{"formula": "wurtzite ZnO", "sg": "P63mc", "case": "+3% biaxial strain in the (0001) plane, other dimensions held", "xc": "DFT-PBEsol", "lowest optical phonon at the zone centre (negative if imaginary) [cm⁻¹]": 95.80}
{"formula": "Sn3GeO8", "sg": "C2/m, #12", "case": "+1.5% equibiaxial strain in (010)", "xc": "rigid-ion Morse (force field)", "energy relative to the unstrained cell [meV/atom]": 6.688, "mean in-plane stress, positive in tension [GPa]": 6.159}
{"formula": "clinoenstatite (MgSiO3)", "sg": "P21/c", "expt.": "a = 9.619, b = 8.832, c = 5.177 Å (on the paper's own axes), density 3.188 g/cm³ (clinoenstatite, X-ray density)", "xc": "DFT-r2SCAN", "lattice constant a [Å]": 9.375, "lattice constant b [Å]": 8.810, "lattice constant c [Å]": 5.166, "density [g/cm³]": 3.212, "mean distance to the nearest neighbour [Å]": 1.692, "β of the conventional cell [°]": 103.3}
{"formula": "WMoN2", "sg": "P63/mmc, #194", "case": "+1.5% equibiaxial strain in (0001)", "xc": "PET-OMat-S (machine-learned potential)", "volume [Å³/atom]": 10}